First-principles data

K2TaWO6 [Fm-3m] by r²SCAN => bulk elastic modulus 217 GPa
Zn<sub>8</sub>(SeO<sub>5</sub>)(SeO<sub>4</sub>)<sub>7</sub>(20-1) slab [P1, no. 1] by r²SCAN (remark: may be polar) => surface formation energy 0.4 J/m^2
W17RuNbS35 [P3m1] by r²SCAN+rVV10 (remark: the magnetic order is undecided) => site magnetic moment (max.) 2.17 Bohr magnetons, J<sub>s</sub> 0.03 T, energy change from FM to the most stable non-FM ordering 0.0 meV per magnetic atom
Na<sub>2</sub>Pt<sub>8</sub>P(031) slab [Amm2, no. 38] by r²SCAN => surface formation energy 1.3 J/m^2
α-MnMoO<sub>4</sub>(010) slab [C2/m, no. 12] by r²SCAN+U => surface formation energy 0.4 J/m^2
AlTe [P6<sub>3</sub>/mmc, no. 194] by an optimally tuned hybrid (PBE-based, with a spin-orbit correction) => calculated direct–fundamental bandgap difference (optimally tuned hybrid functional) 1.08 eV
Cs7AsS2 [Immm] by HSE06+D3 => atomic volume 41 Å³ per atom
LiBa<sub>2</sub>OsO<sub>6</sub> [Fm-3m, no. 225] by r²SCAN => E<sub>f</sub> -2.3 eV per atom
Pd<sub>4</sub>Pt<sub>2</sub>Au<sub>3</sub>Bi(116) slab [I4/mmm, no. 139] by r²SCAN+rVV10 => work function Φ 5.0 eV
Y<sub>3</sub>O<sub>4</sub>F [C2/m, no. 12] by r²SCAN => net magnetization 0.0 μB per atom
MgSc2O4 [P4122] by HSEsol => net magnetization 0.0 μB per atom
Mg3WO6 [Ia-3] by HSE06 => calculated direct band gap 4.94 eV, calculated band-gap energy (incl. SOC) 4.74 eV
Sc<sub>3</sub>Ta<sub>2</sub>S<sub>10</sub>(001) slab [C2/m, no. 12] by r²SCAN+D4 => surface formation energy 0.2 J/m^2
Ti<sub>2</sub>Te<sub>3</sub>S [Pm, no. 6] by r²SCAN+rVV10 => bulk elastic modulus 29 GPa
CaPbMg7Si7F48 [R3], (10-11) surface by r²SCAN (remark: perhaps lowered by a distortion) => surface formation energy 1.1 J/m^2
zinc blende CaTe by HSE06 => calculated band gap 3.9 eV; vs expt.: CaTe (Fm-3m): optical gap = 4.1 eV